Simulation summary

DFT-PBE predicts that an As-on-Se substitution in ordered Mg0.5Zn0.5S0.5Se0.5 in Pmm2 (on 1 of 8 sublattice sites) has a total magnetic moment per cell of 1 μ_B and a largest single-site spin moment (m_max) of 0.300 μ_B.
DFT-PBE predicts that a (11-20) slab of ordered Ga0.5Al0.5Sb in R3m (6.6 Å slab) has a nearest-neighbor distance averaged over all atoms of 2.685 Å, a geometric slab thickness excluding atomic radii of 4.913 Å and a min. internuclear distance of 2.672 Å.
DFT-PBE gives a (001) slab of CoWP in Pnma (10.1 Å slab) a surface energy σ of 2.4 J m-2.
hybrid DFT (HSE06) predicts that a (010) slab of Sn3SeTe2 in C2/m (13.1 Å slab) has an electron affinity χ of 3.8 eV.
DFT-PBEsol gives Li9Al4 in C2/m a lattice constant a of 18.64 Å, a b-axis length of 4.450 Å, a lattice parameter c of 5.376 Å, a ρ_calc of 1.316 g/cm^3, a nearest-neighbor distance averaged over all atoms of 2.694 Å and a lattice parameter β (conventional cell) of 105.4 °. Measurements on Li9Al4 (C2/m) find a = 18.916, b = 4.504, c = 5.425 Å (298 K, X-ray diffraction, on the paper's own axes).
DFT-PBE gives a (0001) thin film of SiO2 (approximately 7 Å thick) an electron affinity χ of 4.8 eV.
r2SCAN+D4 predicts that a (100) film of BaSi (about 7 Å thick) has a N(E) within ~0.2 eV of E_F of 0.749 states/eV per atom.
DFT-PBEsol gives a neutral As-on-Li antisite in LiCoAs in P4/nmm (simulation box of 24 atoms) an average outward relaxation of the first-neighbor shell around the defect of 0.039 Å and a largest host-atom relaxation distance of 0.128 Å.
DFT-PBE gives FeCoNi in I4mm a N(E) within ~0.2 eV of E_F of 1.133 states/eV per atom, a Fermi-surface average of v_F of 2.563 10⁵ m/s, an electron spin polarization in an energy window around E_F of -70.48 % and a largest single-site spin moment (m_max) of 2.614 μ_B.
PW91 gives the (100) surface of rutile TiO2 in P42/mnm (11.5 Å film) (remark: doubtful: it includes the strain energy of another functional's geometry) a surface energy σ of 0.6 J m-2. In the lab, TiO2 (rutile, P42/mnm) shows a mean surface energy of 2.2 J/m² (surface enthalpy).
DFT-PBE gives a (10-10) slab of Ag2In3 in P-3m1 (4.1 Å slab) a surface energy σ of 0.6 J m-2.
PBE0@PBE gives ordered In0.5Ga0.25Al0.25N in P3m1 a computed bandgap energy of 2.2 eV.